Calculated properties

Formula; Space group; System; Functional; Result; experimental value
CsH (cesium hydride); Cmcm; -; HSE06; calculated least direct gap 3.52 eV; CsH (Fm-3m): band gap 4.4 eV (at zero pressure)
AcF3 (actinium fluoride); P6_3/m; -; r2SCAN; "shear modulus 18 GPa; Young's modulus 49 GPa"; -
FeB; Cmcm; -; r2SCAN; volume 8 Å³/atom; FeB (Pnma): volume 8.23 Å³/atom (300 K, diffraction)
Ac2TiMoO6 (actinium titanium molybdenum oxide); P2_1/c; -; r²SCAN+U; bulk modulus 163 GPa; -
Cr2MnB3 (chromium manganese boride); Cmcm; -; PBE; "largest atomic moment 1.66 μB; magnetisation 0.41 T; size of the spin polarisation at Fermi level 11 %; lead of parallel spins over the best other order 3 meV per magnetic atom"; -
Ba2CoO4 (barium cobalt oxide); P2_1/c; -; r²SCAN+U; "largest atomic moment 2.94 μB; magnetisation 0.00 T; lead of parallel spins over the best other order -9 meV per magnetic atom"; ordered moment 2.69 μB (monoclinic, single crystal, for Co, 5 K, single-crystal neutron diffraction)
RhGeAs; Pmn2_1; -; r2SCAN; net magnetic moment 0.0 μB/atom; -
Rb2AgAuBr6 (rubidium silver gold bromide); I4/mmm; start: r²SCAN; GW (G0W0@r²SCAN); calculated band gap 0.6 eV; -
Ti4RuSi3 (titanium ruthenium silicide); I4/mcm; -; PBE; "density 5.27 g/cm³; energy above competing phases 80 meV/atom; cohesive energy 5.93 eV/atom; states at Fermi level 0.83 per eV per atom"; -
RbTl2I3; I4/mmm; -; HSEsol; calculated band gap 3.0 eV; -
Y2Mg7S10 (yttrium magnesium sulfide); C2/m; -; HSE06; calculated band gap 3.2 eV; -
YTh2SiN5; Ccce; -; G0W0 with the Wannier-Mott model (from r²SCAN); energy of the lowest direct exciton by G0W0 and the Bethe-Salpeter equation 2.51 eV; -
Cd2Hf3O8; C2/m; -; r²SCANh; "calculated least direct gap 4.69 eV; calculated band gap with spin-orbit coupling 4.49 eV; density 8.17 g/cm³; energy above competing phases 94 meV/atom"; -
DyWB3 (dysprosium tungsten boride); P2_1/m; -; PBE; formation energy -0.6 eV/atom; -
K2BiGaF6 (potassium bismuth gallium fluoride); P2/m; -; r2SCAN; net magnetic moment 0.0 μB/atom; -
Rb2FeIO6; Fm-3m; -; r²SCAN+rVV10; volume 13 Å³/atom; -
Rb3AuGe4 (rubidium gold germanide); Pmmn; -; r²SCAN+rVV10; bulk modulus 22 GPa; -
AgMnFeCl6 (silver manganese iron chloride); R3; -; r²SCAN+U+rVV10; calculated least direct gap 1.31 eV; -
MgCd; Pmma; -; r²SCANh; net magnetic moment 0.0 μB/atom; -
MnS (manganese sulfide); P4_2/mnm; -; r²SCAN+rVV10 fit to orders; "magnon bandwidth by the fit to orders 74 meV; Curie-Weiss temperature by the fit to orders -1479 K"; MnS (fcc Mn sublattice, Fm-3m): Curie-Weiss temperature -528 K
Eu2GeSe4; P2_1; -; r²SCAN+rVV10; "largest atomic moment 6.86 μB; magnetisation 0.86 T; lead of parallel spins over the best other order 1 meV per magnetic atom"; ordered moment 6.92 μB (for Eu, 2.2 K, saturation magnetisation at 5.5 T)
MgMnS2 (magnesium manganese sulfide); C2/c; -; r2SCAN; net magnetic moment 0.0 μB/atom; -
RaPbBr4 (radium lead bromide); R-3m; -; HSE06; calculated band gap 4.6 eV; -
AlP2O5N; F222; -; DD-r²SCANH; excess of the least direct gap over the band gap by DD-r2SCANH 0.05 eV; -
wurtzite AgI; -; -; HSEsol; calculated band gap 2.4 eV; band gap 2.8 eV
Cs2TlTaS4 (cesium thallium tantalum sulfide); Cmc2_1; -; r²SCAN+rVV10; formation energy -1.3 eV/atom; -
Li4OsTaO7; P1; -; r2SCAN; "largest atomic moment 1.25 μB; magnetisation 0.00 T; lead of parallel spins over the best other order -15 meV per magnetic atom"; -
cubic double perovskite Sr2MnWO6; Fm-3m; -; r²SCAN+U; calculated band gap 1.9 eV; -
NaAcCl4 (sodium actinium chloride); I4_1/a; -; PBE; formation energy -2.3 eV/atom; -
ZrAs2SeS4; C2; no spin; vdW-DF-cx; calculated least direct gap 0.82 eV; -
LiUN2 (lithium uranium nitride); I4_1/amd; -; PBE; volume 13 Å³/atom; volume 13.31 Å³/atom (diffraction)
CoNbBr6 (cobalt niobium bromide); C2; -; r²SCAN+U+rVV10; formation energy -0.9 eV/atom; -